First-principles data

Q: What does DFT-PBEsol give for HfMoC [P3m1, No. 156]?
A: The length of lattice vector a is 3.104 Å, the c lattice constant is 4.959 Å, the ρ is 11.49 g/cm^3 and the nearest-neighbor distance averaged over all atoms is 2.167 Å.

When Ba2CoSi2O7 (P-421m) is measured, a = 8.171, c = 5.337 Å (293 K, diffraction).
Task: estimate the PBE+U result for Ba2CoSi2O7 [P-421m].
Answer: length of lattice vector a 8.294 Å and c lattice constant 5.460 Å

Task: estimate the DFT-PBEsol result for FeCrSiGe [P2_1, No. 4] (+1% biaxial strain in the (100) plane).
Answer: length of lattice vector a 4.553 Å, lattice constant b 4.588 Å, c lattice constant 4.633 Å, ρ 7.158 g/cm^3, nearest-neighbor distance averaged over all atoms 2.319 Å and distance from silicon to the closest atom in its first coordination shell 2.263 Å

Experimentally, Cr3Se4 (C2/m) has b = 3.607 Å (diffraction, on the paper's own axes). Experimentally, unstrained Cr3Se4 (monoclinic, NiAs-related, C2/m) has a density of 5.818 g/cm³ (X-ray density, X-ray diffraction).
Task: estimate the DFT-PBE result for monoclinic Cr3Se4 [C2/m] (-1% uniaxial strain along [010]).
Answer: length of lattice vector a 13.36 Å, lattice constant b 3.637 Å, c lattice constant 6.450 Å, ρ 5.621 g/cm^3, nearest-neighbor distance averaged over all atoms 2.545 Å and distance from selenium to the closest atom in its first coordination shell 2.499 Å

As measured, Si (P63/mmc) has a = 3.8, c = 6.28 Å (δ, hP4, metastable, decompressed from β-Si). As measured, Si (Fd-3m) has a density of 2.33 g/cm³ (bulk).
Q: What does DFT-PBE give for hexagonal diamond silicon?
A: The length of lattice vector a is 3.856 Å, the c lattice constant is 6.369 Å, the ρ is 2.275 g/cm^3, the nearest-neighbor distance averaged over all atoms is 2.366 Å and the d_min(Si–any atom) is 2.366 Å.

Q: What does DFT-PBE give for Cu2AlGaO4 [P-3m1, No. 164] (-1% biaxial strain in the (0001) plane)?
A: The length of lattice vector a is 2.919 Å, the c lattice constant is 11.54 Å, the ρ is 5.614 g/cm^3, the nearest-neighbor distance averaged over all atoms is 1.898 Å, the distance from aluminum to the closest atom in its first coordination shell is 1.940 Å and the maximum first-shell bond length around aluminum is 1.940 Å.

Q: What does DFT-PBE give for GaAlAs2 [P3m1] (at 2 GPa)?
A: The length of lattice vector a is 4.009 Å, the c lattice constant is 13.19 Å, the ρ is 4.459 g/cm^3, the nearest-neighbor distance averaged over all atoms is 2.459 Å, the distance from aluminum to the closest atom in its first coordination shell is 2.455 Å and the maximum first-shell bond length around aluminum is 2.467 Å.

Task: estimate the PBE+D3(BJ) result for W2O3Se3 [Cmm2, No. 35] (at 2 GPa).
Answer: length of lattice vector a 7.081 Å, lattice constant b 9.598 Å, c lattice constant 5.351 Å, ρ 5.959 g/cm^3, nearest-neighbor distance averaged over all atoms 2.033 Å and maximum first-shell bond length around oxygen 1.879 Å

Task: estimate the DFT-PBEsol result for HfZrTiN3 [P3m1, No. 156] (+3% biaxial strain in the (0001) plane).
Answer: length of lattice vector a 3.230 Å, c lattice constant 7.455 Å, ρ 8.865 g/cm^3, nearest-neighbor distance averaged over all atoms 2.219 Å, distance from titanium to the closest atom in its first coordination shell 2.175 Å and maximum first-shell bond length around titanium 2.226 Å

Task: estimate the DFT-PBEsol result for AuC6 [P6/mmm] (at 6 GPa).
Answer: length of lattice vector a 4.246 Å, c lattice constant 4.822 Å, ρ 5.933 g/cm^3, nearest-neighbor distance averaged over all atoms 1.605 Å, distance from carbon to the closest atom in its first coordination shell 1.406 Å and maximum first-shell bond length around carbon 1.420 Å

Q: What does DFT (r2SCAN) give for Sr2HfTiO6 [Amm2, No. 38] (-1.5% biaxial strain in the (001) plane)?
A: The length of lattice vector a is 7.832 Å, the lattice constant b is 5.638 Å, the c lattice constant is 5.834 Å, the ρ is 6.415 g/cm^3, the nearest-neighbor distance averaged over all atoms is 2.067 Å and the maximum first-shell bond length around titanium is 1.896 Å.

Q: What does DFT-PBEsol give for molybdenum monoarsenide [I4_1md, No. 109] (-0.5% biaxial strain in the (001) plane)?
A: The length of lattice vector a is 3.310 Å, the c lattice constant is 11.57 Å, the ρ is 8.957 g/cm^3, the nearest-neighbor distance averaged over all atoms is 2.529 Å, the distance from molybdenum to the closest atom in its first coordination shell is 2.529 Å and the maximum first-shell bond length around molybdenum is 2.545 Å.

Q: What does PBE+U give for K3Cr2Co2O8 [Pmmn]?
A: The length of lattice vector a is 2.998 Å, the lattice constant b is 12.28 Å and the c lattice constant is 10.17 Å.

Task: estimate the PBE+D3(BJ) result for WSSe [P-3m1, No. 164] (+0.75% uniaxial strain along [11-20]).
Answer: length of lattice vector a 3.219 Å, c lattice constant 12.46 Å, ρ 8.723 g/cm^3, nearest-neighbor distance averaged over all atoms 2.450 Å, distance from sulfur to the closest atom in its first coordination shell 2.411 Å and maximum first-shell bond length around sulfur 2.417 Å

In experiments on HfO2 (Fm-3m), a = 5.12 Å (fluorite) and the density is 10.43 g/cm³ (cubic).
Q: What does DFT (r2SCAN) give for cubic HfO2 [Fm-3m]?
A: The length of lattice vector a is 5.034 Å, the ρ is 10.96 g/cm^3 and the nearest-neighbor distance averaged over all atoms is 2.180 Å.

Task: estimate the DFT-PBEsol result for Ce2RuFeSi2 [P-4m2].
Answer: length of lattice vector a 4.077 Å, c lattice constant 6.620 Å, ρ 7.443 g/cm^3 and nearest-neighbor distance averaged over all atoms 2.564 Å

Task: estimate the DFT-PBEsol result for Ag3Cu5O4 [Cm] (+3% biaxial strain in the (001) plane).
Answer: length of lattice vector a 6.472 Å, lattice constant b 6.154 Å, c lattice constant 8.698 Å, ρ 6.862 g/cm^3, nearest-neighbor distance averaged over all atoms 1.889 Å and distance from silver to the closest atom in its first coordination shell 2.072 Å

Task: estimate the rVV10 result for Pb2ZnF6 [I4/mmm, No. 139] (at 2.5 GPa).
Answer: length of lattice vector a 4.000 Å, c lattice constant 15.50 Å, ρ 7.955 g/cm^3, nearest-neighbor distance averaged over all atoms 2.223 Å, distance from zinc to the closest atom in its first coordination shell 2.000 Å and maximum first-shell bond length around zinc 2.010 Å

Q: What does DFT-PBEsol give for BaSrHfTiO6 [P4/nmm, No. 129]?
A: The length of lattice vector a is 5.730 Å, the c lattice constant is 8.037 Å, the ρ is 6.887 g/cm^3, the nearest-neighbor distance averaged over all atoms is 2.151 Å, the distance from barium to the closest atom in its first coordination shell is 2.815 Å and the maximum first-shell bond length around barium is 2.892 Å.

Experimentally, Ga2S3 (Cc) has a = 11.117 Å (monoclinic ordered metal-deficient zinc blende, Cc setting, powder XRD, on the paper's own axes) and a density of 3.77 g/cm³ (monoclinic, wurtzite superstructure).
Task: estimate the DFT-PBEsol result for monoclinic gallium(III) sulfide.
Answer: length of lattice vector a 11.10 Å, lattice constant b 6.380 Å, c lattice constant 6.999 Å, ρ 3.687 g/cm^3, nearest-neighbor distance averaged over all atoms 2.248 Å and conventional unit cell angle β 121.0 degrees

Task: estimate the DFT-PBEsol result for YScN2 [P4/mmm, No. 123] (+1% uniaxial strain along [110]).
Answer: length of lattice vector a 3.328 Å, c lattice constant 4.666 Å, ρ 5.201 g/cm^3, nearest-neighbor distance averaged over all atoms 2.333 Å, distance from yttrium to the closest atom in its first coordination shell 2.333 Å and maximum first-shell bond length around yttrium 2.368 Å

Q: What does DFT-PBEsol give for ordered Sn0.2Si0.8C [P3m1, No. 156] (+1.5% biaxial strain in the (0001) plane)?
A: The length of lattice vector a is 3.227 Å, the c lattice constant is 13.02 Å, the ρ is 4.119 g/cm^3, the nearest-neighbor distance averaged over all atoms is 1.910 Å, the distance from tin to the closest atom in its first coordination shell is 2.064 Å and the maximum first-shell bond length around tin is 2.191 Å.

Task: estimate the DFT-PBEsol result for ZnAl2SnN4 [Pm, No. 6].
Answer: length of lattice vector a 5.279 Å, lattice constant b 3.238 Å, c lattice constant 5.580 Å, ρ 5.119 g/cm^3, nearest-neighbor distance averaged over all atoms 1.923 Å and conventional unit cell angle β 90.01 degrees

Q: What does DFT-PBE give for ordered Sn0.5Si0.5O2 [C2, No. 5] (+3% biaxial strain in the (100) plane)?
A: The length of lattice vector a is 9.018 Å, the lattice constant b is 5.429 Å, the c lattice constant is 9.453 Å, the ρ is 3.026 g/cm^3, the nearest-neighbor distance averaged over all atoms is 1.769 Å and the distance from oxygen to the closest atom in its first coordination shell is 1.625 Å.